We ran OFR2 on BaPdGeSi2 (I4mm) and found that its formation energy per atom is -0.5 eV/atom.
We ran vdW-DF-C09 on CaAlLaGa (F-43m) and found that its formation energy per atom is -0.4 eV/atom.
We ran MACE-MPA-0 (machine-learned potential) on BaZrO3 (Cmmm) and found that its formation energy per atom is -3.3 eV/atom. Experimentally, BaZrO3 (Pm-3m) has a formation enthalpy of -1780 kJ/mol (298 K, Barin's thermochemical tables).
When Ga5P4Sb (Cm) is calculated with r2SCAN+D3(BJ), the formation energy per atom is -0.4 eV/atom.
When MgCdZnTe3 (R3m) is calculated with TPSS, the formation energy per atom is -0.6 eV/atom.
When Ni5ZnSe (P4/mmm) is calculated with PBEsol, the formation energy per atom is -0.1 eV/atom.
When BaSrCuZn (R3m) is calculated with SevenNet-l3i5 (machine-learned potential), the formation energy per atom is -0.2 eV/atom.
We ran PBEsol on YCuOTe (P4/nmm) and found that its formation energy per atom is -1.9 eV/atom.
When Zn2LaSi2 (P4/mmm) is calculated with LDA, the formation energy per atom is -0.4 eV/atom.
When LiAuP2 (C2/m) is calculated with r2SCAN+rVV10 (remark: doubtful: it includes the strain energy of another functional's geometry), the formation energy per atom is -0.4 eV/atom.
When MoNbPd4 (Pmmm) is calculated with PET-OMAD-S (machine-learned potential), the formation energy per atom is -0.3 eV/atom.
We ran MS1 on Pt5Pd (P4/mmm) and found that its formation energy per atom is 0.0 eV/atom.
When ordered HfSi0.25Ge0.75 (Pm) is calculated with r²SCAN, the formation energy per atom is -0.7 eV/atom.
When LaFeAl4Ge2 (R-3m) is calculated with optPBE-vdW, the formation energy per atom is -0.4 eV/atom.
We ran AM05 on BaCO3 (Imm2) (remark: doubtful: it includes the strain energy of another functional's geometry) and found that its formation energy per atom is -2.2 eV/atom. Measurements on BaCO3 (witherite, Pnma) find a formation enthalpy of -291.3 kcal/mol (single crystal, 298 K).
When TiCrSn2O8 (Immm) is calculated with HSE06, the formation energy per atom is -2.1 eV/atom.